Computed values

According to r2SCAN, C15 TaCo2 (Fd-3m, cubic) has a crystallographic density Dx of 12.88 g cm⁻³, a ΔE vs. competing phases of 34 meV atom⁻¹ and a density of states at the Fermi level of 0.68 per eV per atom. Measurements on TaCo2 (α, MgZn2 type, P63/mmc) find a density of 12.73 g/cm³ (X-ray density, X-ray diffraction).
At the r2SCAN level, orthorhombic HfZr2CTe (Pnma, orthorhombic) shows a theoretical bandgap of 0.0 eV.
According to r2SCAN, the (310) surface of Mg11Zn4VSe16 (I4/mmm) has an E_surf of 0.5 J/m².
According to RPA on RPBE's orbitals, for r²SCAN's lowest face, CsCl-type HfOs has a surface energy in the random phase approximation of 3.17 J/m².
At the HSEsol level, triclinic Mg3Be8SnTe12 (magnesium beryllium tin telluride) (P1, triclinic) shows a net magnetization of 0.0 μB/atom.
At the evGW0 level, tetragonal AgInTe2 (silver indium telluride) (I-42d, tetragonal) shows a theoretical bandgap of 1.1 eV. In the lab, AgInTe2 (I-42d) shows a band gap of 0.96 eV.
According to r²SCAN+rVV10, cubic Li10RhIrPd8In12 (F-43m, cubic) has a bulk modulus B0 of 92 GPa.
At the a hydrogen-like model (on r²SCAN's band mass) level, Ga_Si in zinc-blende GeSi (F-43m, cubic) (remark: a hydrogen-like estimate) shows a deepest defect level measured from the nearest band edge of 0.03 eV and a Ga acceptor level above the valence band maximum of 0.03 eV.
At the r²SCAN+rVV10 level, PbBiCuO2Te (P4/nmm) (orbitals: Bi Cu O Pb Te) shows a theoretical ΔE (lowest direct gap − fundamental gap, free-standing 1L) of 0.36 eV, an ionisation energy of a free-standing layer of 2.41 eV, a vacuum-level shift from one side of a freestanding layer to the other of 0.00 eV, a theoretical bandgap difference ΔEg (isolated layer minus bulk crystal) of 0.46 eV and a total magnetic moment per area of an isolated single layer of 0 μB per nm².
At the r2SCAN level, hexagonal Ca2IrSi3 (calcium iridium silicide) (P6/mmm, hexagonal) shows an average volume per atom of 21 Å³ per atom.
At the PBEsol level, the (112) surface of Ba5Ge3 (P4/ncc) shows an E_vac − EF of 2.0 eV.
At the r²SCAN+U+rVV10 level, monoclinic K4W3Mo3O20 (potassium tungsten molybdenum oxide) (P21/m, monoclinic) shows a theoretical smallest direct band-gap energy Eg,dir of 3.41 eV.
At the r2SCAN level, tetragonal GdSiPN4 (I-4, tetragonal) shows a formation energy of -1.3 eV/atom.
At the G0W0@r²SCAN, before the exciton level, cubic Mg3NF3 (Pm-3m, cubic) shows a theoretical QP gap Eg (G₀W₀, no e–h interaction) of 7.12 eV.
According to HSE06+D3, chalcopyrite MgSnAs2 (I-42d) has an average volume per atom of 26 Å³ per atom.
At the r²SCAN+rVV10 level, Mg3In2SnTe8 (P-4) shows a bulk modulus B0 of 26 GPa.
At the r²SCAN+rVV10 level, trigonal Ge3Si (P3m1, trigonal) shows a shear modulus G of 60 GPa and a Young's modulus of 143 GPa.
According to r2SCAN, orthorhombic V-W compound VW (0 0 1) (Imma, orthorhombic) has an E_surf of 3.2 J/m².
At the HSE06 level, triclinic Sc4Sn3O12 (scandium tin oxide) (P-1, triclinic) shows a theoretical smallest direct band-gap energy Eg,dir of 4.97 eV, a theoretical Eg (with SOC) of 4.86 eV, a crystallographic density Dx of 5.51 g cm⁻³ and a ΔE vs. competing phases of 34 meV atom⁻¹.
According to r2SCAN, cubic Pd-In-Sn compound PdInSn (F-43m, cubic) has an average volume per atom of 22 Å³ per atom.
At the r²SCAN+rVV10 level, cubic Cs2AgLuCl6 (cesium silver lutetium chloride) (Fm-3m, cubic) shows a shear modulus G of 13 GPa and a Young's modulus of 33 GPa.
According to r²SCAN+rVV10, rhombohedral Sc2TeSe (R3m, rhombohedral) has a crystallographic density Dx of 5.49 g cm⁻³, a ΔE vs. competing phases of 43 meV atom⁻¹, an atomization energy per atom of 5.01 eV/atom and a density of states at the Fermi level of 0.12 per eV per atom.
At the r²SCAN+rVV10 level, rhombohedral (NH4)2ThW6(S2)6(S6)S2Br14 (10-14) (R-3, rhombohedral) (against: water) shows an ionisation energy I at the semilocal level of 5.62 eV and a depth of the conduction band minimum below the vacuum level in semilocal DFT of 3.11 eV.
According to r2SCAN, trigonal Ba8Ta7O24 (barium tantalum oxide) (P-3m1, trigonal) has a shear modulus G of 77 GPa and a Young's modulus of 198 GPa.
At the r²SCAN+rVV10 level, tetragonal Rb2Mg17Te18 (rubidium magnesium telluride) (P-4m2, tetragonal) shows an average volume per atom of 34 Å³ per atom.
At the r2SCAN level, stannite Cu2HgSnSe4 shows a crystallographic density Dx of 6.41 g cm⁻³, a ΔE vs. competing phases of -1 meV atom⁻¹, an atomization energy per atom of 3.04 eV/atom and a density of states at the Fermi level of 0.01 per eV per atom. In experiments on it, the density is 6.45 g/cm³ (tetragonal, experimental density).
At the r2SCAN level, tetragonal KTe2 (potassium telluride) (I4/mcm, tetragonal) shows a bulk modulus B0 of 20 GPa.
According to r²SCAN+rVV10, monoclinic CsAsS2 (C2/m, monoclinic) has a crystallographic density Dx of 3.18 g cm⁻³, a ΔE vs. competing phases of 91 meV atom⁻¹ and an atomization energy per atom of 3.23 eV/atom.
According to r²SCAN+U, triclinic Ca7Cu16CoO32 (calcium copper cobalt oxide) (P1, triclinic) has a shear modulus G of 58 GPa and a Young's modulus of 153 GPa.
According to r²SCAN+rVV10, tetragonal Cs2SrTa2O7 (cesium strontium tantalum oxide) (I4/mmm, tetragonal) has a theoretical smallest direct band-gap energy Eg,dir of 3.17 eV.
At the r2SCAN level, the (1 3 0) facet of orthorhombic ZrTi4N6 (zirconium titanium nitride) (Cmcm, orthorhombic) shows an E_surf of 1.6 J/m².
According to r2SCAN, the (30-31) facet of trigonal Nb3GaSi5 (niobium gallium silicide) (P3121, trigonal) has an E_surf of 2.0 J/m².